DFT results

1. triclinic ZnGa2Te3Se [P1]: r²SCAN+rVV10 VB1–VB2 splitting 0.02 eV
2. tetragonal Ag4Au5Zn [P4/mmm]: r2SCAN imaginary part of the interband dielectric function at 3 eV 5.4, imaginary part of the interband dielectric function at 5 eV 4.3
3. CsPbMoF6 [Imma]: r²SCAN+U volume magnetization μ_0M 0.20 T
4. Pt2NiGe [Fmmm]: r2SCAN L* 81, color coordinate a* 0.00, color parameter b* 2, CIE 1976 a,b chroma 2
5. orthorhombic lanthanum nitride [Pmmn]: r2SCAN elastic stiffness C44 65.1 GPa, elastic stiffness C55 11.0 GPa, elastic stiffness C66 75.2 GPa
6. tetragonal YMgAu2 [P4/mmm]: r2SCAN DOS at the Fermi level (SOC included) 0.45 per eV per atom
7. monoclinic Au3In4 [C2/m]: r2SCAN atomic volume 23 Å³ per atom
8. hexagonal K3GdSi2O7 [P63/mcm]: r2SCAN hole effective mass in the ab plane 1.9 m₀, effective hole mass along the crystallographic c axis 16 m₀
9. rhombohedral Cs3Na3MgBr8 [R-3m]: r²SCAN+rVV10 hole effective mass in the ab plane 5.2 m₀, effective hole mass along the crystallographic c axis 7.2 m₀
10. monoclinic Sr2InSbO6 [C2/m]: r2SCAN theoretical smallest direct gap 2.63 eV, theoretical energy gap including spin-orbit interaction 2.58 eV; vs lab value: Sr2InSbO6 (P21/c): band gap 4.2 eV (powder, diffuse reflectance)
11. tetragonal Tl2CuNiCl6 [I4/mmm]: r²SCAN+U shifted to the HSE06 gap theoretical energy difference ΔE (absorption onset minus band gap) 0.01 eV, photon energy at which the direct absorption coefficient reaches 10 μm⁻¹ 2.10 eV, 589 nm absorption coefficient due to k-conserving transitions 11 per μm, ideal solar cell efficiency for a 0.5 μm thick absorber with direct absorption only 21.6 %
12. CsBiMo2O8 [P-3]: r2SCAN E_form -2.0 eV/atom